DFT results

formula, space group, functional, result, lab value
NaSrP, #189, r2SCAN+rVV10, heat of formation -1.00 eV/atom, -
Rb2Cd3SnBi4, #115, r2SCAN+rVV10, hyperbolic bandwidth 0.00 eV; C* (CIE L*C*h) 7; lightness index L* 74; a* value -6; CIE 1976 colour parameter b* -2; lowest plasma energy Ep over electric-field directions 1.87 eV, -
CdCN2, P63/mmc, DFT (r2SCAN), cell volume per atom 13.2 A^3/atom, CdCN2 (R-3m): volume = 13.10 Å³/atom (diffraction)
Hf4CNCl4, P2/m, r2SCAN+rVV10, heat of formation -1.81 eV/atom, -
PtGe2O6, #136, DFT (r2SCAN), cell volume per atom 9.8 A^3/atom, -
NaSnN, P63mc, "an optimally tuned hybrid (PBE-based, with a spin-orbit correction)", theoretical difference between the minimum direct gap and the fundamental gap with the optimally tuned hybrid functional 0.29 eV, -
HgAlS2, #14, r2SCAN+rVV10, cell volume per atom 22.7 A^3/atom, -
AlB2-type TiB2, #191, DFT (r2SCAN), frequency shift per unit pressure of the highest Gamma-point phonon 4.25 cm⁻¹ per GPa; Grüneisen parameter γ of the highest Γ-point mode 1.23; Raman pressure coefficient ∂ω/∂p (highest-frequency Raman line) 4.25 cm⁻¹ per GPa; minimum Grüneisen parameter of zone-center modes above 50 cm⁻¹ 0.92; bulk modulus from hydrostatic compression 258 GPa; highest zone-centre vibrational wavenumber excluding the longitudinal-optical (LO) shift 890 cm^-1, -
NaCuThTeS2, Cmcm, DFT (r2SCAN), heat of formation -1.43 eV/atom, -
Ge3Br2Cl4, #2, "r2SCAN, of the electrons alone, at long wavelengths", optical anisotropy Δn 0.418; refractive index n 2.089, -
ScTc, #51, DFT (r2SCAN), largest site-resolved magnetic moment 0.78 Bohr magnetons; saturation magnetic polarisation Js 0.00 T; absolute spin polarisation at the Fermi level 0.0 %; energy gain of the FM state over the most stable alternative spin configuration -16 meV per magnetic atom, -
Sr2Rh2Ir3B4, #22, DFT (r2SCAN), theoretical electronic band gap 0.00 eV, -
Ba2ZnH2, #139, "r2SCAN+rVV10, from the optical spectrum", intraband plasma frequency 2.74 eV, -
Li2GeS3, #44, hybrid DFT (HSE06), theoretical min. direct gap 2.39 eV, -
NbWO5(OH), #1, hybrid DFT (HSE06), theoretical min. direct gap 3.44 eV; theoretical Eg (with SOC) 3.39 eV, -
NaAcTi2O6, #38, rev-vdW-DF2, net spin moment 0.00 μ_B/atom, -
Li2SnTeO6, Pnn2, DD-r2SCANH with spin-orbit coupling, theoretical electronic band gap 5.69 eV, band gap = 4.0 eV
Pd3In, Pmmn, DFT (LDA), heat of formation -0.47 eV/atom, "Pd3In (I4/mmm): formation enthalpy = -212.6 kJ/mol (powder, 320 K, liquid-tin solution calorimetry)"
MoSi2-type Ti2Pd, -, DFT (PBEsol), minimum eigenvalue of the electron-phonon resistivity tensor ρe-ph at room temperature 13.92 micro-ohm cm; ρ_max/ρ_min over crystal directions 1.30; ρph(77 K) from Ziman's resistivity formula 2.31 micro-ohm cm; temperature coefficient of resistivity (TCR) due to electron-phonon scattering at room temperature 0.37 % per K; τ_Drude(300 K) 15.6 fs; plasma frequency (PBEsol) 4.56 eV, -
RbTlSb2Te4, #5, r2SCAN+rVV10, theoretical electronic band gap 0.65 eV, -
Cs3Nb2Cl15, #2, r2SCAN+rVV10, heat of formation -1.73 eV/atom, -
MgNiSb, #62, DFT (PBEsol), net spin moment 0.00 μ_B/atom, -
Hf2SnB2, #187, DFT (r2SCAN), cell volume per atom 14.6 A^3/atom, -
YbCuAs, #194, DFT (r2SCAN), calculated density 9.06 g/cc; energy above the lowest-energy combination of other phases -17 meV per atom; cohesive energy per atom 3.89 eV/atom; DOS at EF 0.29 per eV per atom, -
wulfenite (PbMoO4), -, rev-vdW-DF2, calculated density 6.74 g/cc, density = 6.95 g/cm³ (X-ray density)
K2Sr2OI4, #72, r2SCAN+rVV10, calculated density 3.99 g/cc; energy above the lowest-energy combination of other phases 38 meV per atom; cohesive energy per atom 3.66 eV/atom, -
RbCaI3, #221, DFT (r2SCAN), cell volume per atom 46.6 A^3/atom, -
Ta2V3Ga, #194, DFT (r2SCAN), calculated density 10.86 g/cc; energy above the lowest-energy combination of other phases 21 meV per atom; cohesive energy per atom 5.66 eV/atom; DOS at EF 1.12 per eV per atom, -
La2SnS, #194, r2SCAN+rVV10, heat of formation -1.52 eV/atom, -
Hg3Ta2O2F8, #1, "an independent-particle absorption spectrum (r2SCAN+rVV10, shifted to HSE06's gap)", 589 nm birefringence 1.728; refractive index at 589 nm 2.56; theoretical absorption onset offset E_onset − Eg 0.03 eV, -
NbC2O4, P-1, r2SCAN+rVV10, calculated density 3.01 g/cc; cohesive energy per atom 6.42 eV/atom, -
NaLiO, #129, vdW-DF3-opt2, heat of formation -1.66 eV/atom, -